Simulation summary

With HSE06, we obtain for RbCrTeO6 in P312 (at 5 GPa) a net spin moment of 0.11 μB per atom. With PBEsol, we obtain for Ba2TlPCl2 in P-6m2 (+4.5% biaxial strain in the (0001) plane) (remark: doubtful) a harmonic mean of the directional hole effective masses of 2.486 mₑ. With RPA@r2SCAN, we obtain for Li3MoO3H3 in R3 a formation energy per atom of -1.22 eV/atom. Calculations on CrS2 in Fmm2 with HSE06+D3(BJ) yield an absorption edge at α = 10 μm⁻¹ of 1.390 eV, a reflectance at 589 nm of 43.60 %, a RI at 589 nm of 4.548, an extinction coefficient κ (λ = 589 nm) of 1.213, a RI at 193 nm of 1.031 and an extinction coefficient κ (λ = 193 nm) of 2.716. Calculations on TaNb2Se6H3 in Cc with r2SCAN+rVV10 (remark: doubtful: it includes the strain energy of another functional's geometry) yield a formation energy per atom of -0.87 eV/atom. With r2SCAN, we obtain for Ga6Al2P5Sb3 in R3m (+0.8% biaxial strain in the (11-20) plane) a calculated band-gap energy of 0.00 eV. With TM, we obtain for K3MnO4 in I-42m a net spin moment of 0.25 μB per atom. Calculations on SmNiRuGe2 in I-4m2 (at 1.5 GPa) with PET-OMat-S (machine-learned potential) yield a volume per atom of 17.2 Å3/atom. Calculations on GdF3 in P63/mmc with r2SCAN yield a largest single-site spin moment (m_max) of 6.756 μB. With PBEsol, we obtain for HfFe2 in Fd-3m a minimum optical phonon frequency ω_min at the Γ point (imaginary modes negative) of 147.9 cm⁻¹. Calculations on Sr4MgZn3Ge4 in C2/c with HSE06 (remark: doubtful: it includes the strain energy of another functional's geometry) yield an energy relative to the Imm2 ordering of -1.168 meV per atom. Calculations on PdCuSn4 in P4/mmm with r2SCAN yield a volume per atom of 22.4 Å3/atom. With AM05+SOC, we obtain for VNi7 in Fm-3m a net spin moment of 0.15 μB per atom. Calculations on Rb2BaSiSe4 in I-42m with HSE06 yield a calculated Eg (direct) of 3.305 eV. Experimentally, unstrained VCo3 (P63/mmc) has a = 5.032, c = 12.27 Å (diffraction). Calculations on VCo3 in P63/mmc (+3% biaxial strain in the (0001) plane) with r2SCAN yield an a of 5.071 Å, a lattice constant c of 11.82 Å, a calculated density of 8.616 g/cm^3, an average nearest-neighbor distance ⟨dNN⟩ of 2.436 Å, a minimum distance from V to its nearest neighbors of 2.426 Å and a maximum distance from V to its first-shell neighbors of 2.537 Å. Calculations on CaAgZnSi2 in C2 with r2SCAN yield a formation energy per atom of -0.34 eV/atom. Calculations on CrPt5 in Pm (+1.2% uniaxial strain along [010]) with PBEsol yield a maximum distance from Pt to its first-shell neighbors of 2.879 Å and an average lateral strain of -0.331 %. Calculations on Hf3ZrS2Se6 in P3m1 with HSE06+D3(BJ) (remark: doubtful: it includes the strain energy of another functional's geometry) yield a formation energy per atom of -1.61 eV/atom. Calculations on Ti4S4Se3Te in P3m1 with r2SCAN+D3(BJ) yield a formation energy per atom of -1.38 eV/atom. With HSE06, we obtain for ZrSb in P213 a formation energy per atom of -0.87 eV/atom. Calculations on CdSn4Se5 in I4/mmm with r2SCAN yield a calculated density of 6.103 g/cm^3, an average nearest-neighbor distance ⟨dNN⟩ of 2.832 Å, an a of 4.237 Å, a lattice constant c of 29.76 Å and a mean Se-site bond distance (CN = 6) of 2.990 Å. With HSE06, we obtain for HfAl2F8 in C2/m (+2% biaxial strain in the (010) plane, other dimensions held) an average nearest-neighbor distance ⟨dNN⟩ of 1.929 Å, a minimum distance from Hf to its nearest neighbors of 2.004 Å and a maximum distance from Hf to its first-shell neighbors of 2.006 Å. Calculations on GeZrO3 in P4mm with HLE17 yield an absorption edge at α = 10 μm⁻¹ of 4.158 eV, a reflectance at 589 nm of 16.07 %, a RI at 589 nm of 2.338, an extinction coefficient κ (λ = 589 nm) of 0.000, a RI at 193 nm of 2.518 and an extinction coefficient κ (λ = 193 nm) of 2.016. Calculations on Na2NiO3 in C2/m with MACE-MPA-0 (machine-learned potential) yield a G_VRH of 43.82 GPa, a Young's modulus E in the Hill approximation of 108.9 GPa, a Poisson's ratio from the Hill-averaged bulk and shear moduli of 0.242, a speed of sound (longitudinal, polycrystalline) of 5.706 km s⁻¹, a transverse sound velocity vt of the polycrystalline aggregate of 3.326 km s⁻¹ and a Debye temperature (elastic) of 499.0 K. With rVV10, we obtain for C4Br4S3 in P-1 a calculated Eg (direct) of 1.103 eV. With OFR2, we obtain for Y4IrTe3 in Cmmm (Imma order) (remark: doubtful: a label or description may not fit the structure that was computed) a D(E) averaged from about 0.4 eV below to about 0.4 eV above EF of 0.646 states/eV per atom. With AM05, we obtain for Cs2CrClBr5 in I4mm (spins alternating (101) planes) a largest single-site spin moment (m_max) of 2.262 μB. With PBEsol+SOC, we obtain for Mg4VO5 in I4/m (spins up-up-down) a net spin moment of 0.10 μB per atom. Calculations on VRu3 in P63/mmc (+5.4% shear strain between [0001] and [11-20]) with r2SCAN yield a D(E) averaged from about 0.2 eV below to about 0.2 eV above EF of 1.247 states/eV per atom, an energy relative to the unstrained structure of 12.12 meV per atom and a shear stress τ of 5.198 GPa. With PBEsol, we obtain for BaZn in Pnma a calculated band-gap energy of 0.00 eV. With r2SCAN, we obtain for TaPd3Rh5 in Imm2 a volume per atom of 14.4 Å3/atom. Calculations on NbGe2 in I4/mmm (-0.75% biaxial strain in the (001) plane) with vdW-DF2 yield a D(E) averaged from about 0.2 eV below to about 0.2 eV above EF of 0.368 states/eV per atom, an average electron speed at the Fermi level of 6.157 10⁵ m/s, an energy relative to the unstrained structure of 1.594 meV per atom and a mean in-plane stress (negative in compression) of -1.811 GPa.